{"compound": "W3NbS8", "space_group": "P-6m2", "method": "PBEsol", "density of states within about 0.4 eV of the Fermi level [states/eV per atom]": 0.183}
{"compound": "Ti4NbZr3Si8", "space_group": "Pmm2", "method": "revPBE", "density of states within about 0.4 eV of the Fermi level [states/eV per atom]": 0.590}
{"compound": "Fe5B2P", "space_group": "I4/mcm", "system": "(001) plane strained biaxially by +4.5%, remaining dimensions unchanged", "method": "rev-vdW-DF2", "density of states within about 0.4 eV of the Fermi level [states/eV per atom]": 0.944, "spin polarisation near the Fermi level [%]": -44.09, "largest spin moment on one atom [μB]": 2.170, "experiment": "unstrained Fe5B2P (tetragonal, I4/mcm): ordered moment = 1.73 μB (for Fe, magnetization)"}
{"compound": "ordered Zr0.125Ti0.875Si", "space_group": "Pmmm", "system": "under uniaxial strain of +2% in the [100] direction, other dimensions fixed", "method": "PBE", "density of states within about 0.4 eV of the Fermi level [states/eV per atom]": 0.591}
{"compound": "V3Te4", "space_group": "P63/m", "method": "PBEsol", "density of states within about 0.4 eV of the Fermi level [states/eV per atom]": 0.711}
{"compound": "Al6CuAuHf4", "space_group": "C2/m", "system": "(001) biaxial strain, ε = +0.5%", "method": "PBEsol", "density of states within about 0.4 eV of the Fermi level [states/eV per atom]": 0.649, "energy relative to the unstrained cell [meV/atom]": 0.722, "mean in-plane stress, positive in tension [GPa]": 1.451}
{"compound": "TaSi5C3Ge3", "space_group": "P3m1", "method": "rev-vdW-DF2", "density of states within about 0.4 eV of the Fermi level [states/eV per atom]": 0.315}
{"compound": "Ti2MnO4", "space_group": "Fd-3m", "system": "under uniaxial strain of +0.5% in the [110] direction", "method": "PBEsol", "density of states within about 0.4 eV of the Fermi level [states/eV per atom]": 0.533, "spin polarisation near the Fermi level [%]": -31.36, "largest spin moment on one atom [μB]": 3.595, "energy relative to the unstrained cell [meV/atom]": 0.115, "uniaxial stress, positive in tension [GPa]": 0.698}
{"compound": "copper peroxide (CuO2)", "space_group": "Fd-3m", "method": "PBE+U", "density of states within about 0.4 eV of the Fermi level [states/eV per atom]": 0.770, "largest spin moment on one atom [μB]": 0.460}
{"compound": "Co3Na2P2Cl2", "space_group": "C2/c", "method": "PBEsol", "density of states within about 0.4 eV of the Fermi level [states/eV per atom]": 0.695}
{"compound": "PdCuAgCo", "space_group": "P3m1", "system": "(0001) plane strained biaxially by +2.4%, remaining dimensions unchanged", "method": "PBEsol", "density of states within about 0.4 eV of the Fermi level [states/eV per atom]": 0.844, "spin polarisation near the Fermi level [%]": -59.84, "largest spin moment on one atom [μB]": 1.855, "mean in-plane stress, positive in tension [GPa]": 6.444}
{"compound": "Al3NiRu2", "space_group": "Pmmm", "system": "under uniaxial strain of +2.25% in the [100] direction, other dimensions fixed", "method": "PBE", "density of states within about 0.4 eV of the Fermi level [states/eV per atom]": 0.374, "energy relative to the unstrained cell [meV/atom]": 6.224, "uniaxial stress, positive in tension [GPa]": 6.533}